DFT results

Crystal; Symmetry; System; expt.; Functional; Remark; Result
HfSn3S7Se; P3m1; at 6 GPa; -; PBE+D3(BJ); -; "lattice constant a 3.594 Å; lattice constant c 21.55 Å; density 5.772 g/cm³; mean distance to the nearest neighbour 2.548 Å; shortest distance from Sn to its first shell of neighbours 2.544 Å; longest distance from Sn to its first shell of neighbours 2.645 Å"
Ge2BiIn3Se8; C222; -; -; LAK; -; density of states within about 0.4 eV of the Fermi level 0.168 states/eV per atom
vacancy-ordered double perovskite Cs2PtCl6; Fm-3m; biaxially strained by +0.75% in the (001) plane; -; GLLB-SC; doubtful; mean electron effective mass 1.03 electron masses
Ga2NAs; P3m1; on the lattice of Ga2NP; -; DFT-LDA; -; density of states within about 0.2 eV of the Fermi level 0.119 states/eV per atom
tetragonal BaTiO3; -; +1% (001) biaxial strain, out-of-plane dimension fixed; unstrained BaTiO3 (P4mm): band gap = 3.55 eV (polycrystal, optical band gap); GW (G0W0 from LDA); -; calculated band gap 3.33 eV
Li2TaNbO6; R3; +1% uniaxial strain along [0001]; -; HSE06@PBE; -; calculated band gap 5.44 eV
Zn2HfSnO6; R3; -; -; r²SCAN; -; mean electron effective mass 0.30 electron masses
orthorhombic Cd2SnO4; -; -; -; RPBE; doubtful; hole mass (harmonic mean over directions) 2.646 m_e
stishovite (SiO2); P42/mnm; -; -; GGA-PBEsol; -; energy relative to the P3221 structure -43.07 meV/atom
NbWTa2S3Te3Se2; P3m1; biaxially strained by -3% in the (0001) plane; -; DFT-LDA; -; density of states within about 0.4 eV of the Fermi level 0.688 states/eV per atom
PbGe3; R3m; fixed SnGe3 cell; -; DFT-LDA; -; density of states within about 0.2 eV of the Fermi level 0.082 states/eV per atom
VN; P63/mmc; -; -; r²SCAN; -; lowest optical phonon at the zone centre (negative if imaginary) 281.3 cm⁻¹